Compound  Space group  System  Theory  Formation energy per atom [eV atom⁻¹]  measured
HgIn2S4 thiospinel  -  -  revPBE  -0.39  -
tetragonal CoF2  P4_2/mnm  -  r2SCAN+D4  -2.25  formation enthalpy -671.5 kJ/mol, or -2.32 eV/atom (tetragonal, 298 K)
FeGa3  P42/mnm  -  vdW-DF2  -0.08  formation enthalpy -99.2 kJ/mol (powder, 298 K, direct synthesis calorimetry)
L12 YPt3  Pm-3m  on the r2SCAN structure  RPA  -1.05  formation enthalpy -347.6 kJ/mol (direct synthesis calorimetry)
rock-salt LaSe  Fm-3m  -  PBEsol  -2.03  formation enthalpy -398.5 kJ/mol, or -2.0651 eV/atom (298 K)
wulfenite (PbMoO4)  I41/a  -  revTPSS  -1.75  formation enthalpy -1051.9 kJ/mol (wulfenite, 298.15 K)
defect chalcopyrite CdIn2Te4  -  -  r2SCANh  -0.55  -
GdRh2  Fd-3m  -  HSEsol  -0.81  formation enthalpy -196.2 kJ/mol (powder, direct synthesis calorimetry)
monoclinic CaO6V2  C2/m  -  r2SCAN+D4  -2.85  formation enthalpy -2335.5 kJ/mol (298 K)
Cs2SnI6  Fm-3m  -  LAK  -1.01  -
tetragonal PbTe3Tl4  I4/mcm  -  LAK  -0.42  -
orthorhombic HgO4S  Pmn2_1  -  r2SCAN+D4  -1.18  formation enthalpy -707.4 kJ/mol (powder, standard thermochemical table)
Ni31Si12  P321  -  LDA  -0.57  formation enthalpy -1850 kJ/mol
chalcopyrite AgFeSe2  I-42d  -  PBEsol  -0.10  -
L21 GaMn2V  -  -  AM05  -0.27  -
Ba2YInTe5  Cmc21  -  HSE06  -1.53  -